[GLLB-SC] AuTaBr6 (R-3), at 4 GPa: electron band mass = 0.79 m_e
[GGA-PBEsol] Ge3Pb8C (P3m1): E_f = 0.56 eV/atom
[TASK] CaGa2Se2Te2 (Cccm), +3.6% biaxial strain in the (001) plane, other dimensions held: computed band gap = 1.85 eV
[r²SCAN] PaAsSe (P4/nmm) (remark: doubtful): c33 = 111.7 GPa, c44 = 44.09 GPa, VRH Poisson's ratio = 0.297, longitudinal wave velocity of the polycrystalline aggregate = 3.645 km/s, isotropic aggregate V_S = 1.957 km/s, Debye temperature from elastic constants = 228.8 K
[GFN1-xTB (tight binding)] GeBi2Te4 (R-3m), R-3m configuration, 40% heteroatomic pairs: volume per atom = 28.1 Å³ per atom [experiment: GeBi2Te4 (R-3m): volume 29.61 Å³/atom (diffraction)]
[LDA] Na2FeRuO6 (R-3): computed band gap = 0.00 eV
[LDA] Sr2Mo3O8 (C2/m): DOS near E_F (about ±0.4 eV) = 0.196 states/eV per atom
[GGA-PBEsol] AgCu8 (C2/m): relative total energy (P-31m phase taken as zero) = -5.44 meV atom⁻¹